DFT results

[HSE06] Zn3Se2Te (No. 156), O_i (q = 0), simulation box of 48 atoms: calculated widest DOS gap near the Fermi level EF = 1.588 eV, calculated electronic gap between occupied and empty levels = 1.588 eV
[AM05] La3NbO7 (No. 63), Ca_La (4-fold site), x_Ca = 16.7%: calculated widest DOS gap near the Fermi level EF = 2.846 eV, calculated electronic gap between occupied and empty levels = 0.000 eV [measured: undoped La3NbO7 (phase not stated): band gap = 3.9 eV (powder)]
[PBEsol] BaMg2MnSe4 (Cmcm), neutral Mg vacancy, 32-atom cell (remark: doubtful: it relaxed to a cell whose proportions differ from the given one's by over 8%): calculated widest DOS gap near the Fermi level EF = 0.364 eV, calculated electronic gap between occupied and empty levels = 0.000 eV
[rVV10] In3Ga3SeTe5 (No. 8): calculated widest DOS gap near the Fermi level EF = 0.322 eV, calculated electronic gap between occupied and empty levels = 0.322 eV
[HSE06] Bi3InO6 (No. 148): calculated widest DOS gap near the Fermi level EF = 3.503 eV, calculated electronic gap between occupied and empty levels = 3.503 eV
[LDA] In5Al3As8 (No. 8): calculated widest DOS gap near the Fermi level EF = 0.218 eV, calculated electronic gap between occupied and empty levels = 0.218 eV
[B3PW91] CuInAl4O8 (F-43m), neutral Cu vacancy, 56-atom cell: calculated widest DOS gap near the Fermi level EF = 1.302 eV, calculated electronic gap between occupied and empty levels = 0.000 eV, total magnetization of the cell = 1 μB, largest atomic spin magnetic moment = 0.285 μB
[HSE06] wolframite-type MgWO4 (P2/c), Se substituting for O (next to 1 W), 1 in 16: calculated widest DOS gap near the Fermi level EF = 2.962 eV, calculated electronic gap between occupied and empty levels = 2.962 eV [measured: undoped MgWO4 (wolframite, monoclinic, P2/c): band gap = 4.06 eV]
[HSE06] MgMoF5 (No. 15), Ca_Mg, substituted fraction x = 1/4 (remark: not the ground state): calculated widest DOS gap near the Fermi level EF = 3.498 eV, calculated electronic gap between occupied and empty levels = 3.498 eV, total magnetization of the cell = 12 μB, largest atomic spin magnetic moment = 1.984 μB
[HSE06] K2AuSb (Cmcm), Ge substituting for Sb, 1 in 8 (remark: doubtful): calculated widest DOS gap near the Fermi level EF = 0.758 eV
[HISS] Mg2Zn3S4Se (No. 44), Zn_S (q = 0) (site 4 of 4), simulation box of 30 atoms: calculated widest DOS gap near the Fermi level EF = 1.247 eV, calculated electronic gap between occupied and empty levels = 1.097 eV
[AM05] MgCd2Zn3Te6 (No. 25), Va_Zn (q = 0) (site 2 of 3), simulation box of 24 atoms (remark: doubtful): calculated widest DOS gap near the Fermi level EF = 1.156 eV
[r²SCAN] PdNiF6 (No. 148), Co_Ni, substituted fraction x = 1/4: calculated widest DOS gap near the Fermi level EF = 0.661 eV, calculated electronic gap between occupied and empty levels = 0.661 eV
[PBEsol] Tl2SeCl2Br4 (I4/m): calculated widest DOS gap near the Fermi level EF = 1.655 eV, calculated electronic gap between occupied and empty levels = 1.655 eV
[HISS+SOC] In8TeS2Se5 (No. 156): calculated widest DOS gap near the Fermi level EF = 0.866 eV, calculated electronic gap between occupied and empty levels = 0.866 eV
[HLE17] Mg3BN3 (magnesium boron nitride) (No. 123): calculated widest DOS gap near the Fermi level EF = 0.817 eV, calculated electronic gap between occupied and empty levels = 0.817 eV